{"formula": "Ba₂KO₁₀V₃", "sg": "No. 123", "xc": "r2SCAN", "net magnetic moment [μB/atom]": 0.00}
{"formula": "AlLaSi", "sg": "No. 109", "case": "(001) plane strained biaxially by -1.2%", "xc": "LDA", "volume [Å³/atom]": 21.5}
{"formula": "PdSi₄TiZr₂", "sg": "No. 6", "case": "uniaxial strain ε = +4.5% along [001]", "xc": "PBEsol", "volume [Å³/atom]": 16.0}
{"formula": "GeLi₂O₆Te", "sg": "No. 146", "case": "(112̄0) plane strained biaxially by -1.5%", "xc": "HSE06@PBE", "calculated smallest direct gap [eV]": 3.463, "measured": "unstrained GeLi2O6Te (R3): band gap 4.65 eV (powder, diffuse reflectance)"}
{"formula": "Al₃AsPSb", "sg": "No. 156", "case": "same cell size and shape as Ga₃PAsSb", "xc": "PBEsol", "shear modulus (Hill average) [GPa]": 36.41, "Young's modulus (Hill average) [GPa]": 93.54, "elastic constant C11 [GPa]": 127.3, "elastic constant C12 [GPa]": 46.87, "elastic constant C13 [GPa]": 40.83}
{"formula": "FeNiB", "sg": "Ima2", "xc": "PBEsol", "net magnetic moment [μB/atom]": 0.70}
{"formula": "In2O", "sg": "Pn-3m", "xc": "PET-OMAD-S (machine-learned potential)", "elastic constant C11 [GPa]": 75.56, "elastic constant C12 [GPa]": 48.73, "elastic constant C44 [GPa]": -27.32}
{"formula": "MoSe₉W₂", "sg": "No. 65", "xc": "PBEsol", "remark": "without LO-TO splitting", "highest zone-center phonon frequency [cm-1]": 264}